Calculated properties

At the M08-HX level, ordered In0.5Al0.5Te (Cm) (+3% uniaxial deformation along [100], cell otherwise fixed) shows a calculated band gap of 3.4 eV.
At the HLE16 level, C4MnNO5 (C2/c) shows a calculated band gap of 2.0 eV.
According to MS1, SnAuCu (I4/mmm) (under uniaxial strain of +2.4% in the [100] direction) has a calculated band gap of 0.0 eV.
At the CAM-B3LYP level, wurtzite-derived beta-GaCuO2 (-2.4% uniaxial deformation along [001], cell otherwise fixed) shows a calculated band gap of 4.5 eV. Measurements on GaCuO2 (Pna21) find an optical gap of 1.47 eV (at an unstated temperature, by diffuse reflectance, on a powder).